Calculated properties

Q: What does HSEsol give for an isolated sheet of monoclinic HgTeSe2 in C2/m, No. 12 (5L)?
A: The calculated band gap is 1.06 eV.

Q: What does DFT-r2SCAN give for the (010) surface of La3Pt2NiZnSn2 in Amm2 (19.4 Å film)?
A: The calculated band gap is 0.00 eV.

Q: What does DFT-HSE06 give for the (10-10) surface of Hf2PdP2 in P63/mmc (13.5 Å film)?
A: The calculated band gap is 0.00 eV.

Q: What does HSE06+D3(BJ) give for TaSn2S3Se3 in Cm?
A: The calculated band gap is 0.00 eV.

Q: What does sX-LDA give for a (101) slab of CaBaAsF (film thickness ~8 Å, plane indexed on the ordered lattice, Cd replacing the outermost Ca atoms)?
A: The calculated band gap is 1.44 eV.

Q: What does DFT-PBEsol give for the (0001) surface of TaSn2 in P6222 (4.9 Å film)?
A: The calculated band gap is 0.00 eV.

Task: estimate the HISS+SOC result for a (010)-oriented surface of orthorhombic CsI2Br in Pnma, No. 62 (13.1 Å thick).
Answer: calculated band gap 3.11 eV

Task: estimate the DFT-HSE06 result for orthorhombic NbZrSb in Fmmm, No. 69.
Answer: calculated band gap 0.00 eV

Task: estimate the DFT-PBEsol result for monoclinic IrKTeSe in C2/m, No. 12.
Answer: calculated band gap 0.78 eV

Task: estimate the DFT-r2SCAN result for a (110)-oriented surface of tetragonal PdMoHf4 in P4/mmm, No. 123 (4.7 Å thick).
Answer: calculated band gap 0.00 eV

Task: estimate the HSEsol result for a (110)-oriented surface of tetragonal InPdTiZr in P4mm, No. 99 (12.8 Å thick).
Answer: calculated band gap 0.00 eV

When bulk TlAsTe2 (amorphous) is measured, the optical gap is 0.62 eV (300 K).
Task: estimate the DFT-HSE06 result for a (11-20)-oriented surface of rhombohedral TlAsTe2 in R3m, No. 160 (8.3 Å thick).
Answer: calculated band gap 1.41 eV

In the lab, bulk PbSe0.5Te0.5 (alloy, Fm-3m) shows a band gap of 0.3 eV (300 K, optical gap).
Q: What does HSE12 give for a (110)-oriented surface of tetragonal Pb2SeTe in P4/nmm, No. 129 (9.4 Å thick)?
A: The calculated band gap is 1.30 eV.

Task: estimate the DFT-HSE06 result for the (100) surface of SrMg2Ag4 in I4/mmm (10.7 Å film).
Answer: calculated band gap 0.00 eV

Task: estimate the DFT (LDA) result for a (10-10) slab of Cd2Pr (thickness: approx. 9 Å).
Answer: calculated band gap 0.00 eV

Q: What does mBJ give for monoclinic Sc2Ge2O7 in P21/c, No. 14?
A: The calculated band gap is 5.76 eV.